formula & symmetry & system & theory & remark & result & measured \\
\hline
Nb5WCo4 & P4/mmm & -0.75% uniaxial strain along [001] & r2SCAN+SOC & - & density of states within about 0.2 eV of the Fermi level 1.020 states/eV per atom & - \\
dichromium carbide & #58 & - & r²SCAN & - & density of states within about 0.2 eV of the Fermi level 0.882 states/eV per atom & - \\
USn & #166 & uniaxial strain ∥ [0001]: +2.4%, transverse dimensions constant & LDA & - & density of states within about 0.2 eV of the Fermi level 2.437 states/eV per atom; spin polarisation near the Fermi level 39.91 %; largest spin moment on one atom 1.643 μB; energy relative to the unstrained cell 8.088 meV/atom; uniaxial stress, positive in tension 4.714 GPa & - \\
V6NiSn & Pm-3 & - & LDA & - & density of states within about 0.2 eV of the Fermi level 1.712 states/eV per atom & - \\
Nb$_5$Se$_4$ & #87 & - & GFN1-xTB (tight binding) & - & density of states within about 0.2 eV of the Fermi level 1.257 states/eV per atom & - \\
Mn$_2$Ni$_3$ & #166 & - & PBEsol & doubtful: the run may have ended in a false, metastable or unconverged electronic or spin state & density of states within about 0.2 eV of the Fermi level 1.883 states/eV per atom; largest spin moment on one atom 0.010 μB; spin polarisation near the Fermi level -3.13 % & - \\
Fe$_3$Cu & #123 & at the lattice parameters of Fe$_3$Ir & LDA & - & density of states within about 0.2 eV of the Fermi level 0.830 states/eV per atom; mean Fermi velocity 2.385 10⁵ m/s; spin polarisation near the Fermi level -44.75 %; largest spin moment on one atom 2.580 μB & - \\
Cu3GaTe4 & I-42m & on the lattice of Ag3GaTe4 & HSE06 & - & density of states within about 0.2 eV of the Fermi level 0.651 states/eV per atom & - \\
Ru4AuGa5 & P4/mmm & - & PBEsol & - & density of states within about 0.2 eV of the Fermi level 0.570 states/eV per atom; shear modulus (Hill average) 67.15 GPa; Young's modulus (Hill average) 181.1 GPa; elastic constant C11 292.0 GPa; elastic constant C12 163.2 GPa; elastic constant C13 148.7 GPa & - \\
cadmium diphosphide & #160 & - & HSE06 & - & density of states within about 0.2 eV of the Fermi level 0.078 states/eV per atom & - \\
MnP-type iridium monosilicide & - & (001) biaxial strain, ε = +1.5% & WC & - & density of states within about 0.2 eV of the Fermi level 0.482 states/eV per atom & - \\
fct CoPt & - & (001) biaxial strain, ε = -0.75% & OFR2 & - & density of states within about 0.2 eV of the Fermi level 0.878 states/eV per atom; mean Fermi velocity 4.257 10⁵ m/s; spin polarisation near the Fermi level -57.94 %; largest spin moment on one atom 1.898 μB; mean in-plane stress, positive in tension -3.235 GPa & CoPt (P4/mmm): ordered moment = 1.7 μB (for Co, on a powder) \\
Cu$_8$Ga & #139 & - & PBEsol & - & density of states within about 0.2 eV of the Fermi level 0.305 states/eV per atom & - \\
Co2Pt2PdNi & P4mm & +1.5% biaxial strain in the (001) plane, other dimensions held & AM05 & - & density of states within about 0.2 eV of the Fermi level 1.186 states/eV per atom; spin polarisation near the Fermi level -65.48 %; largest spin moment on one atom 1.907 μB & - \\
iridium diselenide & #136 & - & PBEsol & - & density of states within about 0.2 eV of the Fermi level 1.101 states/eV per atom & - \\
Zr$_6$CSb & #148 & - & HISS & - & density of states within about 0.2 eV of the Fermi level 0.300 states/eV per atom & - \\